Calculated properties

* Ga$_8$P$_3$As$_5$ (P2, No. 3): r²SCAN m$_e$* 0.08 m_0
* Al$_2$NP (R$\bar{3}$m, No. 166): PET-OMAD-S (machine-learned potential) mean atomic volume 11.8 Å^3/atom
* GeSnSe$_4$, free-standing 2D crystal: WC calculated minimum vertical band gap 0.362 eV
* SbNbS$_4$ (Cm, No. 8): PBE+D3(BJ) electronic density of states near the Fermi level (within about 0.2 eV) 0.241 states/eV per atom
* Cu$_5$Pt (C2/m, No. 12), [001] axis strained uniaxially by -0.5%: WC mean atomic volume 12.1 Å^3/atom
* HfTi3Ge2Si6 (P2), -0.75% biaxial strain in the (001) plane: PBE longest Si–neighbour distance in the first coordination sphere 3.330 Å, lattice strain perpendicular to the (001) planes 0.242 %
* gallium monophosphide (P4/mmm, No. 123): SCAN mean atomic volume 16.0 Å^3/atom [experimental value: GaP (F-43m): volume 20.24 Å³/atom (diffraction)]
* ZnSnO$_2$ (P4mm, No. 99): PBE+D3+U hole conductivity effective mass (directional harmonic mean) 1.248 m_0
* Ir3Ni5Ge2Si6 (Pm), +2% biaxial strain in the (001) plane, other dimensions held: PBE average nearest-neighbor distance 2.369 Å, distance from nickel to the closest atom in its first coordination shell 2.307 Å, longest Ni–neighbour distance in the first coordination sphere 3.025 Å
* AlAu (Pnma, No. 62): PET-MAD-S 1.6 (machine-learned potential) enthalpy of formation -0.40 eV/atom [experimental value: AlAu (phase not stated): formation enthalpy -18.5 kcal/mol (298 K)]
* Nb$_3$TaP$_4$ (Pm, No. 6): PBE mean atomic volume 17.2 Å^3/atom
* α-cristobalite SiO2 (P41212): LDA m$_e$* 0.53 m_0 [experimental value: SiO2 (amorphous): electron mass 0.5 m_e (film, tunnelling effective mass, thermally grown thin oxide, Fowler-Nordheim tunnelling)]
* GaYN$_2$ (P4/mmm, No. 123), keeping the YInN$_2$ lattice: LDA (VWN) (remark: doubtful) electronic density of states near the Fermi level (within about 0.2 eV) 0.186 states/eV per atom
* TiSSe, free-standing 2D crystal: r2SCAN+rVV10 WF 5.60 eV
* WNbS$_2$Se$_2$ (P$\bar{6}$m2, No. 187): optB88-vdW mean atomic volume 20.5 Å^3/atom
* HfZrSe4 (P21/c): optB88-vdW (remark: doubtful: it includes the strain energy of another functional's geometry) enthalpy of formation -1.26 eV/atom
* SnNiTi$_2$ (Ama2, No. 40): PET-OMat-S (machine-learned potential) (remark: without LO-TO splitting) maximum zone-center phonon frequency (no LO-TO splitting) 290 1/cm
* hexagonal tungsten(IV) sulfide, +3% biaxial strain in (0001), no Poisson relaxation: optB88-vdW lowest Γ-point phonon frequency excluding acoustic modes (imaginary reported as negative) 20.86 1/cm
* Bi$_2$Na (Fd$\bar{3}$m, No. 227): PBEsol+D3(BJ) (remark: doubtful) electronic density of states near the Fermi level (within about 0.2 eV) 0.367 states/eV per atom
* SnGeSe$_2$, free-standing 2D crystal, biaxial in-plane strain ε = +2%: revTPSS hole conductivity effective mass (directional harmonic mean) 0.196 m_0
* Na3ScCl6 (P21/c), -2.4% biaxial strain in the (001) plane: PBE (remark: without LO-TO splitting) maximum zone-center phonon frequency (no LO-TO splitting) 317 1/cm
* Si$_5$C$_3$Ge$_2$ (R3m, No. 160): LDA electronic density of states near the Fermi level (within about 0.2 eV) 0.210 states/eV per atom
* In5GaSbBi5 (Pmm2): PBE+D3(BJ) longest Bi–neighbour distance in the first coordination sphere 3.134 Å
* WMo$_3$S$_8$ (Imm2, No. 44), under uniaxial strain of +1.5% in the [100] direction, other dimensions fixed: r²SCAN (remark: doubtful) m$_e$* 0.61 m_0
* TiHfBiLiO$_6$ (F$\bar{4}$3m, No. 216): r²SCAN mean atomic volume 12.4 Å^3/atom
* CdAlInO$_4$ (R3m, No. 160), keeping the InAlZnO$_4$ lattice: PBEsol (remark: doubtful) hole conductivity effective mass (directional harmonic mean) 2.425 m_0
* Cd$_2$SrSi$_2$ (P$\bar{3}$m1, No. 164): PW91 electronic density of states near the Fermi level (within about 0.2 eV) 0.700 states/eV per atom
* MoW (Cmme, No. 67), biaxially strained by -1.5% in the (001) plane: SevenNet-0 (machine-learned potential) strain energy E$_s$ 5.264 meV per atom, direction-averaged in-plane stress σ$_{ip}$ (positive for tension) -3.921 GPa
* W2SSeTe2 (P3m1), +1.5% equibiaxial strain in (0001): LDA mean atomic volume 21.5 Å^3/atom
* tantalum(IV) telluride (Pa$\bar{3}$, No. 205): LDA density 9.473 g/cm³, average nearest-neighbor distance 2.768 Å, unit-cell edge length a 6.737 Å, average distance from the Te site to its 3 nearest neighbors 2.768 Å [experimental value: TaTe2 (monoclinic, C2/m): density 9.4 g/cm³ (298 K)]
* Zr$_6$CN$_3$ (R3, No. 146), [0001] axis strained uniaxially by +1.5%: PBE electronic density of states near the Fermi level (within about 0.2 eV) 0.628 states/eV per atom, strain energy E$_s$ 3.036 meV per atom, uniaxial stress σ (positive in tension) 4.352 GPa
* CdKCsSe$_2$ (P$\bar{4}$m2, No. 115), keeping the CsKMgSe$_2$ lattice: PBEsol shear modulus (VRH average) 9.12 GPa, Young's modulus E in the Hill approximation 24.77 GPa, elastic stiffness c11 38.99 GPa, elastic stiffness c12 22.57 GPa, elastic stiffness c13 21.47 GPa